Computed values

Measurements on Fe (γ, Fm-3m) find an ordered moment of 0.7 μB (for Fe, neutron diffraction). Within DFT-PBE, elemental iron (space group I4/mmm) is found to have a D(E) averaged from about 0.4 eV below to about 0.4 eV above EF of 1.273 states/eV per atom and a max. atomic spin moment ms of 1.585 μB.

NiSi2 (space group Fm-3m) was studied in DFT-PBEsol, where its D(E) averaged from about 0.4 eV below to about 0.4 eV above EF equals 0.288 states/eV per atom.

Within DFT (LDA), SnTiSrBaO6 (space group Pmm2) is found to have an average distance from Sr to its 12 nearest neighbors of 2.803 Å.

Co6MgSi4Ge2 (space group P3m1) was studied in DFT-PBEsol, where its average volume per atom equals 11.9 Å³/atom.

Within revPBE, Zr substituting for vanadium (Zr_{V}) in V2AlAuO7 (space group C2) (1 in every 6 substituted) (remark: doubtful: it includes the strain energy of another functional's geometry) is found to have a ΔE_sub of -1.21 eV.

Within DFT-PBEsol, zirconium monocarbide (space group P63/mmc) (remark: doubtful) is found to have a D(E) averaged from about 0.4 eV below to about 0.4 eV above EF of 0.179 states/eV per atom.

As2Sb2SeS2Te3 (space group P-1) was studied in PBE+D3(BJ) (remark: doubtful: the gap is so narrow that the bands may be inverted), where its conduction-band effective mass equals 0.15 m_e.

Within PBE+D3, Cd substituting for In in InGaAlAs3 (space group Pmm2) (1 in 4) (remark: doubtful) is found to have a total spin magnetic moment of the cell of 0.025 μB and a max. atomic spin moment ms of 0.004 μB.

Sb substituting for Si (next to 1 C) in Si3CGe2 (space group P3m1) (1 in 12) was studied in DFT-PBEsol, where its D(E) averaged from about 0.4 eV below to about 0.4 eV above EF equals 0.173 states/eV per atom.

Within DFT-r2SCAN, Pt3Gd(1 1 1) surface (space group Pm-3m) (9.4 Å slab) is found to have a work function of 4.21 eV.

BiY2O2(1 0 0) surface (space group I4/mmm) (9.7 Å slab) was studied in DFT-PBE, where its average nearest-neighbor distance equals 2.402 Å, its distance between the top and bottom atomic planes of the slab equals 7.921 Å and its minimum nearest-neighbour distance equals 2.099 Å.

Within HSEsol, Sb substituting for Se (SbSe) (next to 3 W) in MoWS2Se2 (space group P3m1) (1 in every 8 substituted) (remark: doubtful) is found to have a total spin magnetic moment of the cell of 0.500 μB and a max. atomic spin moment ms of 0.080 μB.

Within DFT (LDA), VScSi2(0 1 0) surface (space group Pmc21) (10.1 Å slab) is found to have a work function of 3.42 eV.

Cu3InO2 (space group R-3m) was studied in MACE-MPA-0 (machine-learned potential), where its C11 equals 59.34 GPa, its C12 equals 50.04 GPa, its C13 equals 29.62 GPa, its C33 equals 43.09 GPa and its C44 equals -4.94 GPa.

L11 CuNi(11-20) surface (space group R-3m) (3.7 Å slab) was studied in DFT-PBEsol, where its average nearest-neighbor distance equals 2.365 Å, its distance between the top and bottom atomic planes of the slab equals 2.424 Å and its minimum nearest-neighbour distance equals 2.249 Å.

HgLi2I4 (space group P-42m) was studied in PBE+D3(BJ), where its hole conductivity effective mass (directional harmonic mean) equals 0.554 m_e, its isotropic shear modulus μ (Hill approximation) equals 5.91 GPa, its isotropic Young's modulus in the Voigt–Reuss–Hill (VRH) scheme equals 15.79 GPa, its C11 equals 20.09 GPa, its C12 equals 12.67 GPa and its C13 equals 14.53 GPa.

dicobalt phosphide (space group Pnma) was studied in DFT-PBE, where its calculated band-gap energy equals 0.00 eV.

Within rSCAN, Cu substituting for Fe (CuFe) in NiCo2Fe (space group P4/mmm) (x_Cu = 25%) is found to have a D(E) averaged from about 0.4 eV below to about 0.4 eV above EF of 0.785 states/eV per atom, a DOS spin polarization near EF of -66.86 %, a total spin magnetic moment of the cell of 24.99 μB and a max. atomic spin moment ms of 2.909 μB.

When CaTiO3 (Pnma) is measured, the volume is 11.18 Å³/atom (diffraction). Within DFT-PBEsol, calcium titanium oxide (space group R-3) is found to have an average volume per atom of 12.0 Å³/atom.

Within DFT-PBEsol, SnZrSrBaO6 (space group I-4) (remark: doubtful: two programs disagree under PBEsol) is found to have a hole conductivity effective mass (directional harmonic mean) of 2.486 m_e.

Within DFT-PBEsol, TaGeSi(0001) surface (space group P3212) (8.9 Å slab) is found to have an average nearest-neighbor distance of 2.591 Å, a distance between the top and bottom atomic planes of the slab of 7.042 Å and a minimum nearest-neighbour distance of 2.521 Å.

Within DFT-PBE, the (11-20) surface of Mg4SiGe (space group R-3m) (6.7 Å film) (remark: doubtful: it includes the strain energy of another functional's geometry) is found to have a specific surface energy of 0.84 J/m^2.

Within DFT-PBEsol, C54 titanium disilicide(1 0 0) surface (4.8 Å slab) (remark: doubtful: it includes the strain energy of another functional's geometry) is found to have a specific surface energy of 2.18 J/m^2.

Ti2ZnSn (space group Pmmm) was studied in PW91, where its D(E) averaged from about 0.2 eV below to about 0.2 eV above EF equals 0.760 states/eV per atom.